Calculated properties

Formula	Symmetry	Case	Functional	Cell volume per atom [Å^3/atom]	experiment
Ge2SSe3	C2	-2.4% equibiaxial strain in (001)	PBEsol	25	-
K2YAuCl6	Fm-3m	-	PBE	31	-
InBNSb	P3m1	+2.4% equibiaxial strain in (0001)	PET-MAD-S 1.6 (machine-learned potential)	18	-
MnFe3B4	Pm	-2% equibiaxial strain in (001)	PET-OMat-S (machine-learned potential)	8	-
Pb2TeS	R-3m	-	optB88-vdW	31	-
InAlAsSb	Pm	-	r²SCAN	29	-
MoWAl	I4mm	-	LAK	16	-
CoAgAl2	P4/mmm	-1% uniaxial strain parallel to [001]	PBEsol	14	-
Cs2LiSbI6	Fm-3m	under 6 GPa	WC	33	-
RuSi2	Fm-3m	-	LDA	15	-
zinc blende indium mononitride	-	+2% equibiaxial strain in (111)	PBE	16	unstrained InN (P63mc): volume = 15.39 Å³/atom (diffraction)
Na4RuIrO6	C2	-	MACE-MPA-0+D3(BJ) (machine-learned potential)	11	-
Ge11Si	Cm	-0.5% equibiaxial strain in (010)	GFN1-xTB (tight binding)	24	-
ScGaO3	P6_3/mmc	-	r²SCAN	11	-
WMoN2	Cc	-1% equibiaxial strain in (001)	r²SCAN	10	-
WMoS2Se2	P3m1	+3% equibiaxial strain in (0001)	PBE+D3(BJ)	19	-
monoclinic LiYO2	-	-	PET-OMAD-S (machine-learned potential)	13	volume = 12.87 Å³/atom (diffraction)
Sr2RuO2S2	Imm2	-	vdW-DF-C09	18	-
Rb4Pd3Ni3S8	C2	+2% equibiaxial strain in (001)	PBE	25	-
Sr2HfSnO6	P4/mmm	under 2.5 GPa	MACE-MPA-0+D3(BJ) (machine-learned potential)	14	-
Pt4GeSi3	Pm	-1.2% uniaxial strain parallel to [100]	PBE	16	-
GaAl4P5	I-4m2	+1% biaxial strain in the (001) plane	PW91	21	-
SbTaCl8	P2	-	PBE+D3(BJ)	29	-
Nb3TiN4	P-6m2	-	PET-OMat-S (machine-learned potential)	11	-
ZrNbN2	P-6m2	-	PBE	11	-
NbSi5C6	P3m1	-	PET-OMat-S (machine-learned potential)	11	-
NaBaHfBiO6	F-43m	-	PBE	15	-
InGaZnO4	R3m	-0.75% biaxial strain in the (0001) plane	PBE	12	-
Gd5Si3C	P6_3/mcm	-	PBE+U	23	-
Co2NiCu	I4/mmm	-	SCAN	11	-
Pt2Pd2GeSi3	Pm	-	PBEsol	15	-
CoNiB	Ima2	-	MACE-MPA-0 (machine-learned potential)	9	-